Simulation summary

- NaIn2AlF6 (space group Fm-3m): r²SCAN calculated Eg 3.55 eV
- delafossite AgAlO2 (space group R-3m): DD-r2SCANH with spin-orbit coupling calculated Eg 3.33 eV [experiment: band gap = 3.2 eV (3-layer polytype, powder, diffuse reflectance)]
- BeSiAs2 (space group Pmc21): DD-RSH-CAM with spin-orbit coupling calculated Eg 1.12 eV
- Ba7Sr6Cd(O2)14 (space group P-1): DD-r2SCANH with spin-orbit coupling calculated Eg 6.06 eV
- Ag3SF (space group P1): r2SCAN+rVV10 calculated Eg 0.32 eV
- Li2HgSnTe4 (space group I-42m): HSE06 calculated Eg 1.27 eV
- Sr4NiO6 (space group R-3c): HSE06 calculated Eg 2.90 eV
- LiZn5Ti12O30 (space group Cm): r²SCAN calculated Eg 0.00 eV
- Ti3PtC2 (space group P63/mmc): r²SCAN calculated Eg 0.00 eV
- CdAl3Sb3Te (space group Pmm2): HSE06 calculated Eg 1.50 eV
- ullmannite-type PdSbS: r²SCAN calculated Eg 0.00 eV
- 2H-SnS2 (space group P-3m1): HSE06 calculated Eg 2.32 eV [experiment: band gap = 2.2 eV (CdI2 type, berndtite)]
- Tl3Ni6S8 (space group Amm2): r²SCAN calculated Eg 0.00 eV
- Ag15CuTaP15N32 (space group I-4): r2SCANh calculated Eg 2.26 eV
- YTiO2N (space group P212121): HSE06 calculated Eg 2.96 eV
- palmierite-type strontium orthovanadate: DD-r2SCANH with spin-orbit coupling calculated Eg 6.63 eV [experiment: band gap = 3.75 eV (powder, UV-vis diffuse reflectance)]